First-principles data

Formula, Space group, Theory, Cell volume per atom [Å³/atom], experiment
Mo4GeC2P, "P-6m2, #187", rVV10, 13.4, -
tetradymite (Bi2Te2S), "R-3m, #166", HSE06+D3, 31.4, volume = 32.48 Å³/atom (diffraction)
GaZnHf, "P63/mmc, #194", PET-OMat-S (machine-learned potential), 17.0, -
TaPbNO2, "P4mm, #99", WC, 13.5, -